Within optB88-vdW, In4AlN5 [R-3m] (remark: doubtful) is found to have a hole mass (harmonic mean over directions) of 0.661 m_e.
Within HSE06@PBE, InGa3O6 [R3] (ε_biax = +2% in the (0001) plane) is found to have a calculated band gap of 3.70 eV. In experiments on (In0.25Ga0.75)2O3 (alloy), the band gap is 4.55 eV (PLD film).
TiSi6C7 [R3m] ([0001] axis strained uniaxially by -0.75%) was studied in PBEsol, where its mean transverse strain equals 0.102 %.
HfTaWC3 [C2/c] was studied in WC, where its density of states within about 0.4 eV of the Fermi level equals 0.353 states/eV per atom.
Within PBE, BaZnOSe [Pm] (+1.5% biaxial strain in the (001) plane) is found to have an electron effective mass of 0.38 m_e.
sodium hexafluorophosphate [Fm-3m] was studied in LDA, where its volume equals 13.9 Å³/atom. In the lab, it shows a volume of 13.79 Å³/atom (diffraction).
In2AuAlSb4 [P-4m2] (lattice parameters set to In2GaAlSb4 values) was studied in PBE, where its mean distance to the nearest neighbour equals 2.750 Å and its mean distance from the Au site to its 4 nearest neighbours equals 2.705 Å.
Within LDA, Mn2PBr [P3m1] (remark: doubtful: the cell isn't fully relaxed) is found to have a formation energy of -0.05 eV/atom.